Calculated properties

Q: What does phonons alone in PBEsol, at 300 K give for BiPtSe [P213]?
A: The electron λ_mfp(300 K) is 5.8 nm.

Q: What does r2SCAN+rVV10 give for MnAl₃ intermetallic [P6₃/mmc]?
A: The largest atom-resolved magnetic moment is 2.75 Bohr magnetons, the Js is 0.48 T, the modulus of the electron spin polarization P(EF) is 25 % and the energy by which FM order is favored over the best competing order is 4 meV per magnetic atom.

Q: What does HSE06 hybrid DFT give for potassium nitrite [Cm]?
A: The calculated direct band gap is 4.47 eV.

Task: estimate the G0W0 with spin-orbit coupling result for altaite (lead telluride).
Answer: calculated band gap Eg 0.3 eV
As measured, it has a band gap of 0.32 eV (direct).

Q: What does r2SCAN+DMFT at 600 K with a fixed double counting give for MnNi₇ intermetallic [Fm-3m]?
A: The relative change in ρ at one-tenth of the assumed scattering rate is 40 % and the κe(600 K) from paramagnetic DMFT is 40.8 W/(m K).

Q: What does r2SCAN meta-GGA give for the calcium bismuth telluride CaBi₂Te₄ [R-3m]?
A: The density is 6.44 g/cc, the E_compound − E_competing phases is 23 meV/atom and the energy of cohesion is 2.97 eV/atom.

Task: estimate the r2SCAN meta-GGA result for the lithium nickel silicide Li₂Ni₅Si [Pbam] (remark: the magnetic order is undecided).
Answer: total magnetic moment per atom 0.0 μ_B/atom

Q: What does r2SCAN meta-GGA give for L21 ScNi₂Al?
A: The proportion of the positive part of the thermal expansion coefficient α at room temperature cancelled by phonons with Grüneisen parameter γ < 0, from the r2SCAN functional is 0.00 % and the mean linear thermal expansion coefficient at room temperature within the full quasi-harmonic approximation (r2SCAN) is 13.0 ×10⁻⁶ K⁻¹.

Q: What does r2SCAN meta-GGA give for the sodium bismuth oxide NaBiO₂ [C2/c]?
A: The elastic shear modulus is 25 GPa and the Young's modulus (Y) is 63 GPa.

Q: What does r2SCAN+rVV10 give for NaAgPdSe2 [C2/m]?
A: The elastic shear modulus is 10 GPa and the Young's modulus (Y) is 27 GPa.

Q: What does r2SCAN meta-GGA give for rhombohedral LAO?
A: The r2SCAN phonon thermal conductivity in the a direction at room temperature from Boltzmann transport theory is 9.20 W/(m K), the lattice thermal cond. κ_latt ∥ b (T = 300 K, r2SCAN, Boltzmann eq.) is 9.20 W/(m K), the lattice thermal conductivity κL in the c direction at room temperature from the phonon BTE with the r2SCAN functional is 11.50 W/(m K), the thermal-conductivity-weighted median phonon mean free path at room temperature from r2SCAN BTE calculations is 4.2 nm, the κL (avg., isotopically pure, 300 K, r2SCAN-BTE) is 9.97 W/(m K) and the four-phonon (4ph) share of scattering among the phonons responsible for heat transport at room temperature from the Peierls–Boltzmann equation in r2SCAN is 9.3 %.
Experiment gives LaAlO3 (R-3c) a thermal conductivity of 9 W/(m K) (295 K) and a thermal conductivity of 11.5 W/(m K) (295 K, dc heated bar).

Task: estimate the phonons alone in PBEsol, with the spins held in order, at 300 K result for Mn₅Ni₈Sn₃ intermetallic [R-3m].
Answer: mean free path of conduction electrons at room temperature limited by lattice vibrations alone 10.9 nm and phonon contribution to the electrical resistivity at room temperature 14.11 uOhm cm

Q: What does r2SCAN+rVV10 give for the lead silicide PbSi₃ [P-4m2]?
A: The total magnetic moment per atom is 0.0 μ_B/atom.

Q: What does r2SCAN+rVV10 give for the (100) surface plane of ordered SnTe₀.₅S₀.₅ [P2₁/m] (remark: perhaps lowered by a distortion)?
A: The surface energy σ is 0.4 J/m^2.

Q: What does a fit to the RPA's screening (on r2SCAN's bands) give for calcium sulfide [F-43m]?
A: The inverse screening length is 1.17 Å⁻¹.

Task: estimate the DD-r2SCANH result for silicon disulfide [P4₂/nmc].
Answer: offset of the lowest direct gap above the band gap computed with DD-r²SCANH 0.40 eV

Task: estimate the HSE06 hybrid DFT result for ordered Cd₀.₅Zn₀.₅Te₀.₇₅Se₀.₂₅ [C2] (temperature: 300).
Answer: lattice thermal conductivity along the c axis at room temperature (BTE, HSE06) 5.50 W/(m K)

Q: What does r2SCAN+rVV10 give for the sodium gallium germanide Na₆GaGe₂ [C2/m]?
A: The current spin polarisation (positive for majority spin) is 0.00 %, the vF (rms) is 6.14 10⁵ m/s, the lowest intraband plasma frequency over all polarization directions is 1.63 eV, the resistivity–MFP product is 27.3 10⁻¹⁶ Ω m², the (ρλ)_min (best transport axis) is 13.7 10⁻¹⁶ Ω m² and the resistivity times electron mean free path along the axis where the product is largest is 95.5 10⁻¹⁶ Ω m².

Task: estimate the r2SCAN+rVV10, at 300 K with vibrations result for the cesium dysprosium zinc telluride CsDyZnTe₃ [Cmcm].
Answer: equilibrium volume at room temperature (r2SCAN + phonons) 36.07 Å³/atom
Experimentally, it has a volume of 35.46 Å³/atom (153 K, diffraction).

Task: estimate the r2SCAN meta-GGA result for the (321) surface plane of Ti₆InBi intermetallic [Pm-3].
Answer: WF 3.6 eV

Task: estimate the r2SCAN meta-GGA result for rock-salt InN [Fm-3m].
Answer: density 8.48 g/cc, E_compound − E_competing phases 169 meV/atom and energy of cohesion 3.52 eV/atom
Experimentally, InN (wurtzite, P63mc) has a density of 6.88 g/cm³ (300 K) and a cohesive energy of 3.99 eV per atom.

Task: estimate the r2SCAN meta-GGA result for Sc3Ti2N4 [P-3m1] (wavelength: 500, thickness: 10).
Answer: minimum ħω_p over polarizations 1.92 eV, intermediate principal plasma energy normalized to the largest 1, energy width ΔE of the transparent range above the lowest plasmon resonance 0.00 eV, reflectivity R(λ = 500 nm) 36 %, localised surface plasmon Q factor (−ε1/ε2) for 500 nm light 0.32 and lightness L* 77

Task: estimate the DFT (PBEsol) result for ZrGeSb [P4/nmm].
Answer: formation enthalpy -0.7 eV/atom

Task: estimate the r2SCAN meta-GGA result for the (100) surface plane of magnesium hafnium oxide Mg₂HfO₄ [C2/m].
Answer: surface energy σ 0.8 J/m^2

Task: estimate the r2SCAN, harmonic result for the calcium palladium germanide Ca₂PdGe₃ [P6/mmm].
Answer: lowest zone-centre optical mode frequency calculated with r2SCAN (negative if imaginary) 85 cm^-1, highest optical phonon frequency at the Gamma point calculated with r2SCAN without LO/TO splitting 253 cm^-1, lowest wavenumber of the cell-doubling phonons calculated with r2SCAN (negative if imaginary) 52 cm^-1, softest unstable phonon frequency calculated with the r2SCAN functional (negative, or 0 if there is none) 0 cm^-1, ω_max (r2SCAN) 267 cm^-1 and ⟨ωph⟩ (r2SCAN) 149 cm^-1

Task: estimate the r2SCANh result for α-silver gallium oxide [R-3m].
Answer: formation enthalpy -1.4 eV/atom

Q: What does ensemble Monte Carlo (on r2SCAN's valleys corrected by HSE06) give for CdZn4Se4S [R3m] (bands: hse06, direction: fastest, kelvin: 300, field: 20, length: 50)?
A: The average electron transit velocity for the first 50 nm traveled in a 20 kV/cm field is 0.98 10⁷ cm/s and the electron mobility parallel to the electric field (Monte Carlo) is 790 cm²/Vs.

Task: estimate the r2SCAN meta-GGA result for the (010) surface plane of lanthanum dititanate [Cmc2₁].
Answer: IP 6.8 eV

Q: What does HSE06 hybrid DFT give for DyCu₆O₈Cl [Fm-3m] (remark: 4f levels left out)?
A: The calculated band gap Eg is 0.0 eV.

Task: estimate the r2SCAN+rVV10, without spin-orbit coupling, over all directions result for Sr₄As₂O [I4/mmm].
Answer: CBM effective mass 0.31 m_e

Q: What does r2SCAN+rVV10 give for the (021) surface plane of Ca₃Au intermetallic [Pnma]?
A: The WF is 2.9 eV.

Task: estimate the r2SCAN meta-GGA result for the (01-12) surface plane of Ho₂RuZn₃ intermetallic [R-3m].
Answer: surface energy σ 1.4 J/m^2